We ran DFT (PBEsol) on orthorhombic Ta-Nb-Cr-Mo compound TaNb2Cr2Mo [No. 65] and found that its average DOS within approximately ±0.2 eV of the Fermi level is 0.771 states/eV per atom.

When MgPd3Pt2 [P-3m1] is calculated with PET-OMat-S (machine-learned potential), the elastic stiffness coefficient c11 is 249.9 GPa, the elastic stiffness coefficient c12 is 138.8 GPa, the elastic stiffness coefficient c13 is 89.40 GPa, the elastic stiffness coefficient c33 is 313.0 GPa and the elastic stiffness coefficient c44 is 23.44 GPa.

When orthorhombic Li2GeSe3 [No. 44] is calculated with r2SCAN meta-GGA, the lowest zone-centre optic mode frequency (negative when imaginary) is 51.06 cm^-1.

We ran HSE06 hybrid DFT on tetragonal Sr-Mg-Zn-Ga compound SrMgZnGa2 [No. 119] ((110) in-plane biaxial strain of +1.5%) and found that its lowest zone-centre optic mode frequency (negative when imaginary) is 90.38 cm^-1.

Experimentally, BaAg5 (P6/mmm) has a volume of 21.94 Å³/atom (diffraction). We ran DFT (PBEsol) on hexagonal Ba-Ag compound BaAg5 [No. 191] and found that its volume per atom is 21.7 Å3/atom.

We ran DFT (PBEsol) on hexagonal Ta-Cr compound Ta4Cr3 [No. 191] (uniaxial [0001] strain of +2.4%) (remark: without LO-TO splitting) and found that its highest phonon wavenumber at q = 0 (without LO–TO splitting) is 308 cm^-1.

When BaMgPd2Zn [I-4m2] is calculated with r2SCAN meta-GGA, the formation enthalpy is -0.55 eV atom⁻¹.

We ran DFT (PBEsol) on rhombohedral scandium zinc indium oxide ScZn3InO6 [No. 160] (remark: without LO-TO splitting) and found that its highest phonon wavenumber at q = 0 (without LO–TO splitting) is 665 cm^-1.

We ran DFT (PBEsol) on tetragonal copper mercury titanium selenide Cu2HgTiSe4 [No. 121] and found that its formation enthalpy is -0.44 eV atom⁻¹.

When monoclinic Zn3CdHg2Se4Te2 [No. 8] is calculated with DFT (PBEsol), the highest Γ-point phonon frequency of the simulation cell is 201.4 cm^-1 and the mixing energy relative to Cd2HgSe2Te and Zn2HgSe2Te in the P3m1 structure is 7.407 meV/atom.

We ran r2SCAN meta-GGA on tetragonal Au-Zr-Al compound Au2ZrAl [No. 123] (fixed Au2AgAl cell) and found that its Drude plasma energy ħω_p averaged over directions is 6.609 eV, its in-plane Drude plasma frequency is 7.321 eV, its c-axis unscreened plasma energy is 4.885 eV, its directionally averaged resistivity–mean free path product is 8.482 10⁻¹⁶ Ω m², its ab-plane ρ × λ is 6.876 10⁻¹⁶ Ω m² and its ρ × λ parallel to the c axis is 15.92 10⁻¹⁶ Ω m².

We ran EAM (force field) on rhombohedral W-Al compound WAl5 [No. 155] (uniaxial [1-100] strain of +1.2%) (remark: doubtful: it relaxed to a cell whose proportions differ from the given one's by over 8%) and found that its lowest zone-centre optic mode frequency (negative when imaginary) is 67.02 cm^-1.

We ran HISS on tetragonal cesium sodium selenide CsNaSe [No. 129] and found that its theoretical band-gap energy is 3.40 eV.

When tetragonal Mg-Pd-Ni compound Mg2PdNi [No. 123] is calculated with HISS, the average DOS within approximately ±0.2 eV of the Fermi level is 0.236 states/eV per atom.

We ran r2SCAN meta-GGA on rhombohedral ZnSiN2 [No. 166] (uniaxial [11-20] strain of +0.5%) and found that its volume per atom is 8.6 Å3/atom.

We ran DFT (PBEsol) on tetragonal ZnGa2SiN4 [No. 121] and found that its static k value is 10.1.

When ZrSi (B27, Pnma) is measured, the band gap is 0 eV (metallic, no gap). When beta-ZrSi [Cmcm] is calculated with rSCAN, the theoretical band-gap energy is 0.00 eV.

In the lab, ZnS (phase not stated) shows a density of 4100 kg/m³, or 4.1 g/cm³ (Ag-activated scintillator). When rock salt ZnS is calculated with r2SCAN meta-GGA, the D_calc is 4.990 g cm⁻³, the average nearest-neighbor distance ⟨dNN⟩ is 2.531 Å, the unit-cell edge length a is 5.062 Å and the average nearest-neighbor distance at the 6-coordinate Zn site is 2.531 Å.

When monoclinic Si6GeCSn4 [No. 5] ((001) in-plane biaxial strain of +1.2%) is calculated with r2SCAN meta-GGA, the unit-cell edge length a is 5.718 Å, the unit-cell parameter b is 17.28 Å, the cell length c is 5.592 Å, the D_calc is 4.375 g cm⁻³, the average nearest-neighbor distance ⟨dNN⟩ is 2.314 Å and the shortest bond length from Sn to its first coordination sphere is 2.292 Å.

When monoclinic Sr2SbSnBi [No. 11] is calculated with PET-MAD-S 1.6 (machine-learned potential) (remark: without LO-TO splitting), the highest phonon wavenumber at q = 0 (without LO–TO splitting) is 153 cm^-1.

We ran r2SCAN meta-GGA on tetragonal Li7O2Cl3 [No. 139] (at a pressure of 6 GPa) and found that its volume per atom is 11.3 Å3/atom.

When tetragonal CdSO4 [No. 82] is calculated with DFT (PBEsol), the lowest zone-centre optic mode frequency (negative when imaginary) is 69.55 cm^-1.

Measurements on Zn (P63/mmc) find a volume of 15.21 Å³/atom (diffraction). When hexagonal close-packed Zn is calculated with r2SCAN meta-GGA, the volume per atom is 14.1 Å3/atom.

We ran DFT (PBEsol) on monoclinic zirconium nickel germanide Zr2NiGe [No. 11] and found that its theoretical band-gap energy is 0.00 eV.